Computed values

Task: estimate the HSE result for ilmenite-type ZnGeO3.
Answer: lattice constant a 4.968 Å, lattice constant c 13.92 Å, density 6.227 g/cm³ and mean distance to the nearest neighbour 1.895 Å
When it is measured, a = 4.957, c = 13.86 Å (ilmenite type, high-pressure phase).

Q: What does r²SCAN give for rhombohedral AlNi2PtSc4 (R-3m) ((0001) in-plane biaxial strain of -1%)?
A: The lattice constant a is 4.526 Å, the lattice constant c is 23.03 Å, the density is 6.330 g/cm³, the mean distance to the nearest neighbour is 2.731 Å, the shortest distance from Sc to its first shell of neighbours is 2.676 Å and the longest distance from Sc to its first shell of neighbours is 3.211 Å.

Task: estimate the GGA-PBEsol result for monoclinic IrU (P21/c) (uniaxial strain ε = +4.5% along [010]).
Answer: lattice constant a 5.498 Å, lattice constant b 10.71 Å, lattice constant c 5.454 Å, density 18.00 g/cm³, mean distance to the nearest neighbour 2.746 Å and shortest distance from U to its first shell of neighbours 2.732 Å
Experiment gives IrU (P21/c) b = 10.59 Å (on the paper's own axes).

Q: What does r²SCAN give for rhombohedral AuIrBa2 (R3m) ((0001) in-plane biaxial strain of -2.4%)?
A: The lattice constant a is 4.486 Å, the lattice constant c is 25.73 Å, the density is 7.375 g/cm³, the mean distance to the nearest neighbour is 2.964 Å, the shortest distance from Au to its first shell of neighbours is 2.590 Å and the longest distance from Au to its first shell of neighbours is 2.590 Å.

Task: estimate the rVV10 result for RbTaF6 (Cmme) (at 2.5 GPa).
Answer: lattice constant a 7.339 Å, lattice constant b 9.963 Å, lattice constant c 6.605 Å, density 5.231 g/cm³ and mean distance to the nearest neighbour 2.113 Å

Q: What does r2SCAN+D3(BJ) give for monoclinic WSSe (Pm)?
A: The lattice constant a is 5.595 Å, the lattice constant b is 3.233 Å, the lattice constant c is 12.79 Å, the density is 8.469 g/cm³, the mean distance to the nearest neighbour is 2.446 Å and the β of the conventional cell is 90.43 °.

Task: estimate the GGA-PBEsol result for tetragonal Zn2Pd9Fe (P4/mmm).
Answer: lattice constant a 3.844 Å, lattice constant c 11.50 Å, density 11.18 g/cm³ and mean distance to the nearest neighbour 2.700 Å

Q: What does r²SCAN give for trigonal Ga2Ag7 (P-3m1) (uniaxial strain ε = +2% along [0001])?
A: The lattice constant a is 4.549 Å, the lattice constant c is 8.635 Å, the density is 9.600 g/cm³, the mean distance to the nearest neighbour is 2.753 Å, the shortest distance from Ag to its first shell of neighbours is 2.700 Å and the longest distance from Ag to its first shell of neighbours is 3.428 Å.

Q: What does rev-vdW-DF2 give for monoclinic V2MgO2F8 (C2/m) (P = 1 GPa)?
A: The lattice constant a is 8.434 Å, the lattice constant b is 6.427 Å, the lattice constant c is 7.332 Å, the density is 2.897 g/cm³ and the mean distance to the nearest neighbour is 1.768 Å.

Q: What does r²SCAN give for NiTaNb2W4 (C2/m) (-1% biaxial strain in the (001) plane)?
A: The lattice constant a is 5.457 Å, the lattice constant b is 8.932 Å, the lattice constant c is 5.538 Å, the density is 15.15 g/cm³, the mean distance to the nearest neighbour is 2.729 Å and the shortest distance from Ta to its first shell of neighbours is 2.729 Å.

Q: What does r²SCAN give for hexagonal HfBe2 (P6/mmm)?
A: The lattice constant a is 3.778 Å, the lattice constant c is 3.163 Å, the density is 8.345 g/cm³, the mean distance to the nearest neighbour is 2.352 Å, the shortest distance from Be to its first shell of neighbours is 2.181 Å and the longest distance from Be to its first shell of neighbours is 2.181 Å.
As measured, HfBe2 (P6/mmm) has a = 3.788, c = 3.168 Å (AlB2 type) and a density of 8.322 g/cm³ (X-ray density).

Task: estimate the r²SCAN result for tetragonal TlAuPd2 (P42/mmc) (P = 6 GPa).
Answer: lattice constant a 6.652 Å, lattice constant c 6.064 Å, density 15.20 g/cm³, mean distance to the nearest neighbour 2.794 Å, shortest distance from Au to its first shell of neighbours 2.789 Å and longest distance from Au to its first shell of neighbours 3.326 Å

Q: What does GGA-PBEsol give for cubic CoRhMnSi (F-43m)?
A: The lattice constant a is 5.761 Å, the density is 8.508 g/cm³, the mean distance to the nearest neighbour is 2.494 Å, the shortest distance from Si to its first shell of neighbours is 2.494 Å and the longest distance from Si to its first shell of neighbours is 2.494 Å.

Task: estimate the r²SCAN result for monoclinic Rh5Ge (C2/m) ((001) in-plane biaxial strain of +3%).
Answer: lattice constant a 4.807 Å, lattice constant b 8.365 Å, lattice constant c 4.564 Å, density 11.33 g/cm³, mean distance to the nearest neighbour 2.664 Å and shortest distance from Ge to its first shell of neighbours 2.653 Å

Q: What does r²SCAN give for LaY2Co2B2O3 (I4/mmm)?
A: The lattice constant a is 3.524 Å, the lattice constant c is 20.29 Å, the density is 6.645 g/cm³, the mean distance to the nearest neighbour is 2.069 Å, the shortest distance from Y to its first shell of neighbours is 2.532 Å and the longest distance from Y to its first shell of neighbours is 2.844 Å.

Q: What does r²SCAN give for cubic MgBa2SeO6 (Fm-3m)?
A: The lattice constant a is 7.963 Å, the density is 6.235 g/cm³ and the mean distance to the nearest neighbour is 2.062 Å.